Calculated properties

[PBE] tetragonal WReO6 (space group No. 123), under an applied pressure of 10 GPa: volume change = -3.807 %
[HSE06] trigonal LaYAl2O6 (space group No. 156): calculated direct gap Eg,dir = 4.292 eV
[PBEsol] monoclinic WMo2 (space group No. 12): DOS near EF (about ±0.2 eV) = 0.544 states/eV per atom
[PBE] tetragonal SnWO5 (space group No. 107): effective mass of electrons = 1.04 mₑ
[PBE] LiCo2Pb6 (space group P4/mbm): net spin moment = 0.3 μB/atom
[HSE06@PBE] InAlN2 (space group P3m1): calculated energy gap = 2.1 eV [experiment: Al0.5In0.5N (alloy, wurtzite, P63mc): optical gap = 2.56 eV (film, sputtered on sapphire, degenerate n-type 10^20-10^21 cm-3, Burstein-Moss shifted)]
[r²SCAN+SOC] Cu3Au-type PaIr3, biaxial ε∥ = +2.4%, (001) plane: atomic volume = 17 Å³/atom [experiment: unstrained PaIr3 (Pm-3m): volume = 16.57 Å³/atom (diffraction)]
[r²SCAN] orthorhombic CuSbTe2 (space group No. 62): calculated energy gap = 0.4 eV